{"formula": "AgTe2Se", "sg": "I4/mmm, tetragonal", "xc": "MACE-MPA-0 (machine-learned potential)", "volume [Å³/atom]": 26.4}
{"formula": "MgCdZnO3", "sg": "P21/m, monoclinic", "xc": "r²SCAN", "volume [Å³/atom]": 10.8}
{"formula": "Zn2Hg2S2TeSe", "sg": "Pm, monoclinic", "xc": "HSE06", "remark": "doubtful: it includes the strain energy of another functional's geometry", "energy of mixing from ZnHgSSe and ZnHgSTe in the P3m1 structure [meV/atom]": 2.071}
{"formula": "zinc-blende MgSe", "sg": "F-43m", "case": "(110) surface, 12.6 Å film", "xc": "HSE06@PBE", "electron affinity [eV]": 3.18}
{"formula": "2H-MoTe2", "sg": "P63/mmc, hexagonal", "case": "two-dimensional (2D) nanosheet, 1 ML", "xc": "PBE", "theoretical band gap [eV]": 1.09, "measured": "MoTe2 (1H hexagonal monolayer, P63/mmc): band gap = 1.9 eV (monolayer, film, 9 K, scanning tunneling spectroscopy)"}
{"formula": "ZrS2", "case": "As substituting for S in a sheet, under +1% of biaxial strain in its plane, 4.17% As", "xc": "revPBE", "work function [eV]": 6.16}
{"formula": "PbS", "case": "thin film exposing the (110) face, ~8 Å thick, outermost Pb replaced by Sn", "xc": "HSE06", "electron affinity [eV]": 3.71}
{"formula": "CsCl-type CsBr", "sg": "Pm-3m, cubic", "xc": "revPBE+D3", "volume [Å³/atom]": 44.1}
{"formula": "Hf3S4Se2", "sg": "P-3m1, trigonal", "case": "neutral interstitial H, 36-atom cell, chemical potentials of the pure elements", "xc": "MACE-MPA-0+D3(BJ) (machine-learned potential)", "formation energy [eV]": 0.35}
{"formula": "GeSb2Te4", "sg": "R3m", "case": "sheet, 1 layer", "xc": "r²SCAN", "remark": "doubtful: it includes the strain energy of another functional's geometry", "formation energy [eV/atom]": -0.08}
{"formula": "YSc2InN4", "sg": "I-4m2, tetragonal", "xc": "RPBE", "remark": "doubtful: it includes the strain energy of another functional's geometry", "formation energy [eV/atom]": -1.28}
{"formula": "MgCdZn2O4(010) surface", "sg": "Amm2, orthorhombic", "case": "film 12.0 angstroms in thickness", "xc": "PBE", "work function [eV]": 5.41}
{"formula": "L12 PtAu3", "sg": "Pm-3m", "case": "(111) surface, 7.0 Å film", "xc": "WC", "remark": "doubtful: it includes the strain energy of another functional's geometry", "surface energy [J/m2]": 1.16}
{"formula": "CdHg2Zn2Te5(010) surface", "sg": "Imm2, orthorhombic", "case": "film 8.9 angstroms in thickness", "xc": "PBEsol", "ionization energy [eV]": 5.00}
{"formula": "SnGeSb4Te8", "sg": "C2/m", "case": "sheet, 1 layer", "xc": "LDA", "theoretical band gap [eV]": 0.57}
{"formula": "MgHgZnTe3(11-20) surface", "sg": "P3m1, trigonal", "case": "film 4.5 angstroms in thickness", "xc": "HSE06", "theoretical band gap [eV]": 2.82}
{"formula": "rocksalt TaC", "sg": "Fm-3m, cubic", "xc": "PBE", "bulk modulus [GPa]": 326, "measured": "bulk modulus = 330 GPa (298 K, isothermal)"}
{"formula": "AlIn2GaPAs3", "sg": "Pm, monoclinic", "xc": "PET-OMat-S (machine-learned potential)", "volume [Å³/atom]": 25.7}
{"formula": "Hf3Si3N8", "sg": "R3", "case": "neutral N vacancy (next to 2 Si), 28-atom cell", "xc": "WC", "net spin moment of the cell [μB]": 1, "largest spin moment on one atom [μB]": 0.101}
{"formula": "Ba2SbVO6", "sg": "Pm", "xc": "HSEsol", "largest spin moment on one atom [μB]": 0.509}
{"formula": "LaAgOS(100) surface", "sg": "P4/nmm, tetragonal", "case": "film 12.3 angstroms in thickness", "xc": "PBE", "mean distance to the nearest neighbour [Å]": 2.447, "distance between the film's outermost nuclei [Å]": 10.19, "shortest distance between two atoms [Å]": 2.225}
{"formula": "SnBiSbTe4", "sg": "R3m, rhombohedral", "xc": "LDA", "theoretical smallest direct gap [eV]": 0.177}
{"formula": "Al5P2As2Sb", "sg": "Imm2", "case": "Ge substituting for P (site 1 of 2), 1 in 6", "xc": "LDA", "remark": "doubtful", "net spin moment of the cell [μB]": 0.436, "largest spin moment on one atom [μB]": 0.098}
{"formula": "2H-MoS2", "sg": "P63/mmc, hexagonal", "case": "Re at the Mo position, on 1 of 8 sublattice sites", "xc": "LDA", "remark": "doubtful: it includes the strain energy of another functional's geometry", "substitution energy [eV]": 1.85}
{"formula": "3R-WS2", "sg": "R3m, rhombohedral", "case": "two-dimensional (2D) nanosheet, 2L", "xc": "PBEsol+D3(BJ)-ATM+SOC", "theoretical band gap [eV]": 1.08, "measured": "WS2 (R3m): band gap = 2.56 eV (film, 1 layer, UPS and inverse photoemission)"}
{"formula": "NbCrN(100) surface", "sg": "P4/nmm, tetragonal", "case": "film 7.5 angstroms in thickness", "xc": "PBEsol", "remark": "doubtful", "spin polarisation near the Fermi level [%]": 15.65, "largest spin moment on one atom [μB]": 1.622}
{"formula": "CaZn2Si2(100) surface", "sg": "Imm2, orthorhombic", "case": "film 6.1 angstroms in thickness", "xc": "PBE", "work function [eV]": 3.83}
{"formula": "LaY3Al4O12", "sg": "Im-3m, cubic", "xc": "SevenNet-0+D3(BJ) (machine-learned potential)", "volume [Å³/atom]": 10.3}
{"formula": "PtNiAl3", "sg": "P3m1, trigonal", "case": "Ga at the Ni position, on 1 of 6 sublattice sites", "xc": "PBEsol", "remark": "doubtful", "substitution energy [eV]": 1.61}
{"formula": "TiPbS2Se2", "sg": "P3m1, trigonal", "case": "Sb at the Pb position, on 1 of 4 sublattice sites", "xc": "rev-vdW-DF2", "substitution energy [eV]": -0.65}
{"formula": "Al3N2P", "sg": "Imm2", "case": "neutral Li interstitial, 30-atom cell, from the pure elements", "xc": "PBE", "formation energy [eV]": 0.97}
{"formula": "InN(10-10) surface", "case": "film 9.3 angstroms in thickness", "xc": "rSCAN", "remark": "doubtful: it includes the strain energy of another functional's geometry", "surface energy [J/m2]": 1.37}